Simulation summary

trigonal In3Ni2(11-20) (space group #164) (film 4.4 angstroms in thickness) was studied in r²SCAN+rVV10 (remark: doubtful), where its DOS within ~0.2 eV of EF equals 0.578 states/eV per atom. Within HSE06, the (010) surface of K2HgTe2 (space group C2/m) (10.6 Å film) is found to have a surface energy σ of 0.11 J m⁻². hexagonal GaHfNi(10-10) (space group #189) (film 17.6 angstroms in thickness) was studied in HSE06, where its theoretical band gap equals 0.00 eV. tetragonal Fe2IrZr3 (space group #123) was studied in LDA, where its DOS within ~0.2 eV of EF equals 0.664 states/eV per atom, its spin polarization near EF equals 46.85 % and its largest local magnetic moment (spin contribution) equals 0.751 Bohr magnetons. Within HISS, a (110) film of YPtPdIn (about 12 Å thick, with Cd for the outermost In) is found to have a theoretical band gap of 0.00 eV. Within r²SCAN+rVV10, neutral S_Sn (next to 3 S and 3 Se) in trigonal GeSSe3Sn (space group #156) (36-atom cell, μi = μi(pure element)) (remark: doubtful: it includes the strain energy of another functional's geometry) is found to have an energy of formation of 2.64 eV. V substituting for Hf in BaHfS3 (space group Cmmm) (1 in 6) was studied in PBE0, where its theoretical largest eigenvalue gap in the neighborhood of the Fermi level equals 1.706 eV, its theoretical occupied-unoccupied gap equals 1.706 eV, its total magnetization of the cell equals 1 Bohr magnetons and its largest local magnetic moment (spin contribution) equals 1.050 Bohr magnetons. Y substituting for Ag in chalcopyrite AgGaS2 (space group I-42d) (1 in 16) was studied in HSE06 (remark: doubtful: a hybrid seldom loses a moment, so this one has probably kept a false state from its start), where its theoretical largest eigenvalue gap in the neighborhood of the Fermi level equals 1.986 eV, its total magnetization of the cell equals 0.000 Bohr magnetons and its largest local magnetic moment (spin contribution) equals 0.000 Bohr magnetons. As measured, undoped AgGaS2 (I-42d) has a band gap of 2.7 eV (77 K, photoluminescence excitation). Within PBEsol+U, Cu_Hf in OII-hafnia (1 of 16 replaced) (remark: doubtful: the moment doesn't fit the electron count, so bands are partly filled on this k-mesh) is found to have a total magnetization of the cell of 1.918 Bohr magnetons and a largest local magnetic moment (spin contribution) of 0.818 Bohr magnetons. monoclinic LaRhSi2(010) (space group #11) (film 8.2 angstroms in thickness) was studied in PBEsol+DMFT, where its long-time d-shell moment in the paramagnet (maximum over sites) equals 0.076 Bohr magnetons, its maximum short-time (τ = 0) d-shell moment equals 1.178 Bohr magnetons and its m*/m_band equals 1.032. orthorhombic BGaO4Pb (space group #62) was studied in mBEEF (remark: doubtful: it includes the strain energy of another functional's geometry), where its ΔEf equals -2.09 eV per atom. The (010) surface of CuHgO2 (space group C2/m) (6.0 Å film) was studied in r2SCAN, where its largest local magnetic moment (spin contribution) equals 0.281 Bohr magnetons. hexagonal Co3Ti(10-10) (space group #194) (film 10.9 angstroms in thickness) was studied in r2SCAN (remark: doubtful), where its magnetization M equals 0.80 μ_B/atom. VW2CN2 (space group P-6m2) was studied in HSE06, where its DOS within ~0.4 eV of EF equals 0.288 states/eV per atom. Within HSE12s, MgYScAl (space group F-43m) is found to have a DOS within ~0.4 eV of EF of 0.526 states/eV per atom. Within r2SCAN, Br_Se (site 1 of 2) in rhombohedral NiPd3Se6 (space group #146) (1 of 24 replaced) is found to have a substitutional energy of 0.03 eV. Within r2SCAN, Ca2NH (space group Fd-3m) is found to have a cell length a of 10.06 Å. As measured, Ca2NH (Fd-3m) has a = 10.138 Å (295 K, X-ray powder diffraction). The (10-10) surface of TiNi2Si6 (space group P-3m1) (12.8 Å film) was studied in HSE06, where its DOS within ~0.2 eV of EF equals 0.237 states/eV per atom. Within r2SCAN, neutral Cu_i in rhombohedral F6IrZn (space group #148) (supercell size: 32 atoms) is found to have a largest displacement magnitude among host-lattice atoms of 0.218 Å. Within rev-vdW-DF2, neutral V_Pd in orthorhombic Cu5Pd4 (space group #71) (supercell size: 27 atoms) is found to have a DOS within ~0.4 eV of EF of 0.575 states/eV per atom. Within PBEsol, Bi substituting for Se (site 1 of 5) in Mg2Cd3Se5 (space group Cm) (1 in 15) (remark: doubtful) is found to have a substitutional energy of 2.89 eV. Within SOGGA, orthorhombic Cs2Pt3Te4(110) (space group #69) (film 9.0 angstroms in thickness) (remark: doubtful: it includes the strain energy of another functional's geometry) is found to have a surface energy σ of 0.71 J m⁻². Neutral V_Pd (site 1 of 3) in rhombohedral Pd5Pt3 (space group #166) (supercell size: 32 atoms) was studied in HSE03, where its DOS within ~0.4 eV of EF equals 1.187 states/eV per atom. Within rMS-RPBEl, a (001) film of Ba3Ag2Sn2 (about 8 Å thick (on the ordered crystal's own axes), with Si for the outermost Sn) is found to have a WF of 2.01 eV. Pd substituting for Ru (site 1 of 2) in Ru2CoNiAl4 (space group P4/mmm) (1 in 8) was studied in r2SCAN (remark: doubtful: it includes the strain energy of another functional's geometry), where its substitutional energy equals -0.10 eV. tetragonal GeO8SiZn4 (space group #82) was studied in r2SCAN, where its ΔEf equals -2.02 eV per atom. Within PBEsol, Rh substituting for Zn in Cu2ZnSnS4 (space group I-42m) (1 in 4) (remark: doubtful) is found to have a total magnetization of the cell of 0.099 Bohr magnetons and a largest local magnetic moment (spin contribution) of 0.035 Bohr magnetons. Neutral V_Ir in tetragonal Co2Fe2Ga2IrNi (space group #115) (32-atom cell, μi = μi(pure element)) was studied in vdW-DF-C09 (remark: doubtful: it includes the strain energy of another functional's geometry), where its energy of formation equals 1.47 eV. Within HSE06, neutral V_Rh (14-fold site) in trigonal B2GeLa3Rh9 (space group #164) (supercell size: 30 atoms) is found to have a DOS within ~0.4 eV of EF of 0.361 states/eV per atom. Sn_Ga in cubic Cr4GaNb (space group #216) (1 of 4 replaced) was studied in r2SCAN, where its cell length a equals 6.827 Å, its mean dopant-site bond length (CN = 16) equals 2.883 Å and its change in cell volume per atom equals 1.408 %. A (110) film of AlCo2Ru (around 8 angstroms thick, outermost aluminum swapped out for gallium) was studied in r2SCAN, where its WF equals 4.84 eV. Within WC, hexagonal Ca2Ga6Y(10-10) (space group #191) (film 19.0 angstroms in thickness) is found to have a DOS within ~0.2 eV of EF of 0.504 states/eV per atom.